Calculations on tetragonal Cu2S with r2SCAN yield a lattice constant a of 4.060 Å, a lattice constant c of 10.60 Å, a mass density of 6.053 g/cm³ and an average nearest-neighbor distance ⟨dNN⟩ of 2.273 Å. Measurements on it find a = 3.996, c = 11.287 Å (diffraction) and a density of 5.93 g/cm³ (tetragonal, quenched high-pressure form, specific gravity).
With PBE, we obtain for ordered Hf0.5Zr0.5O2 [I41/a, #88] a calculated Eg (direct) of 4.358 eV.
With SevenNet-l3i5 (machine-learned potential), we obtain for Zn6MnO8 [Fm-3m, #225] a cell volume per atom of 10.6 Å³ per atom.
With PBE, we obtain for ordered Sc0.5Al0.5N [Fd-3m, #227] (remark: doubtful: it includes the strain energy of another functional's geometry) a ΔEf of -1.48 eV atom⁻¹.